| formula | symmetry | system | functional | remark | result | measured |
|---|---|---|---|---|---|---|
| AuCaN | F4̄3m, cubic | - | r2SCAN with spin-orbit coupling | - | E_inv (r2SCAN, negative for inverted bands) -2.54 eV | - |
| ferruccite (sodium fluoborate) | Cmcm, orthorhombic | - | PBEsol | - | average volume per atom 12.2 A^3/atom | volume 12.11 Å³/atom (diffraction) |
| PdRuSrAs₂ | I4̄m2, tetragonal | - | r²SCAN | - | calculated band gap Eg 0.00 eV | - |
| NbRb₃Te₄ | Cmc2₁, orthorhombic | - | r2SCAN+rVV10 | without LO-TO splitting | maximum zone-center phonon frequency (no LO-TO splitting) 265 cm-1 | - |
| marcasite-type osmium diantimonide | - | temperature: 300 | Boltzmann equation in PET-MAD, on a structure that the potential relaxed and DFT didn't | - | coherence fraction κC/κL at 300 K (MLIP, BTE) 0.0 %; four-phonon scattering rate normalized to the total rate for heat-carrying phonons at 300 K (BTE with MLP force constants) 8 %; phonon mean free path at 50% cumulative lattice thermal conductivity at 300 K (BTE, machine-learning potential) 69.1 nm | - |
| SnNi₆Se₂ | I4̄m2, tetragonal | - | r2SCAN+rVV10 | - | flat-surface absorptance averaged over the solar spectrum 37 %; plasmonic figure of merit −ε′/ε″ at 633 nm 0.68; reflectance at 633 nm 66 %; light transmittance τv of a layer of thickness 10 nm under daylight illumination 34 %; reflectivity difference ΔR between polarisations at λ = 633 nm 2 points; second-highest principal plasma energy divided by the highest 1 | - |
| GaCsTe₂ | I4/mcm, tetragonal | - | r2SCAN+rVV10 | - | formation enthalpy -0.86 eV atom⁻¹ | - |
| Na3NbO4 | Pmn21 | - | GW (G0W0 from r2SCAN) | - | calculated band gap Eg 6.84 eV | - |